Simulation summary

When RuAl (Pm-3m) is measured, the shear modulus is 106 GPa (polycrystal, experimental column of Table 8) and the Young's modulus is 267 GPa. Calculations on CsCl-type RuAl with DFT (PBE) yield a DOS within ~0.2 eV of EF of 0.801 states/eV per atom, a Fermi velocity averaged over the Fermi surface of 5.530 10⁵ m/s, a shear modulus (VRH average) of 107.0 GPa, a Young's modulus E in the Hill approximation of 272.8 GPa, a stiffness matrix element C11 of 315.9 GPa and a stiffness matrix element C12 of 144.4 GPa.

Calculations on ordered Mg0.25Cd0.375Zn0.375O (No. 156) (-2.4% uniaxial strain along [0001]) with DFT (PBEsol) yield an average transverse strain of 0.977 %.

Calculations on ordered Mg0.25Cd0.125Zn0.625Se (No. 160) (on the lattice of Mg2CdZn5S8) with DFT (PBE) yield a directionally averaged hole effective mass (harmonic mean) of 0.465 mₑ.

Calculations on Lu2GaScO6 (No. 187) with DFT-LDA yield a V/N of 12.1 Å^3/atom.

Calculations on rhombohedral perovskite KNbO3 (at 6 GPa) with SevenNet-0 (machine-learned potential) yield a minimum optical phonon frequency ω_min at the Γ point (imaginary modes negative) of 167.2 1/cm.

With HSE06 hybrid DFT, we obtain for rhombohedral MoS2 (+0.8% uniaxial strain along [11-20]) a calculated energy gap of 1.32 eV.

Calculations on NiBi2SiO6 (No. 146) with r2SCAN meta-GGA yield a highest spin moment of any atom of 1.680 μ_B.

Calculations on TaWSe2Te2 (No. 156) (-0.75% biaxial strain in the (0001) plane) with PBE+D3(BJ) yield a lattice strain perpendicular to the (0001) planes of 0.443 %.